DFT results

HfVNiSi$_2$ in No. 119, (1 0 0) surface, 5.6 Å thin film by PBEsol → surface energy 2.19 J/m2
KAg in P4/mmm by r²SCAN+D4 → volume 32.5 Å³/atom
Cd4S3Se in Cm, (010) surface, 8.5 Å film by LDA (remark: doubtful: it includes the strain energy of another functional's geometry) → surface energy 0.43 J/m2
CuPt-ordered InGaAs2 in R3m, neutral As-on-In antisite, 28-atom cell, from the pure elements by r²SCAN (remark: doubtful: it includes the strain energy of another functional's geometry) → formation energy 1.95 eV
Au$_2$CuSn$_3$ in No. 167, (11$\bar{2}$0) surface, 3.7 Å thin film by PET-OMAD-S (machine-learned potential) → surface energy 0.60 J/m2
ZrTiO$_4$ in No. 119 by HSE06 → calculated band gap 3.69 eV [expt.: ZrTiO4 (alloy, Pbcn): band gap = 3.65 eV (diffuse reflectance at room temperature)]
Ta$_2$Nb$_2$AsP$_3$ in No. 8, molybdenum replacing tantalum (site 2 of 4), 25% Mo doping by PBEsol → lattice constant a 11.78 Å, lattice constant b 3.336 Å, lattice constant c 13.34 Å, mean distance from the doped site to its 6 nearest neighbours 2.515 Å, change in volume per atom -1.057 %
CoNiAl$_2$ in No. 123, (1 1 0) surface, 8.2 Å thin film by PBE → mean distance to the nearest neighbour 2.439 Å, distance between the film's outermost nuclei 6.300 Å, shortest distance between two atoms 2.390 Å